DFT results

Crystal & Symmetry & lab value & Theory & V/N [Å^3/atom] \\
\hline
hexagonal close-packed Os & - & volume = 13.98 Å³/atom (diffraction) & r2SCAN0 & 14 \\
monoclinic Li$_2$O$_3$Zr & - & - & GGA-PBEsol & 10 \\
Ga$_3$O$_{14}$Si$_2$Sr$_3$Ta & P321 & volume = 13.15 Å³/atom (diffraction) & BLYP & 14 \\
hexagonal B$_2$Ta & - & volume = 8.81 Å³/atom (diffraction) & PET-OMat (a learned potential that was trained on PBE), at its own relaxed structure and not DFT's & 9 \\
BaNd2CuO5 & P4/mbm & volume = 14.49 Å³/atom (diffraction) & r2SCAN+D3 & 14 \\
CdCl2-type NiI2 & R-3m & - & PBE0 & 34 \\
CdCl2-type Cl$_2$Co & - & volume = 21.09 Å³/atom (diffraction) & MS2 & 22 \\
MAX-phase AlNTi$_2$ & - & - & r2SCANh & 13 \\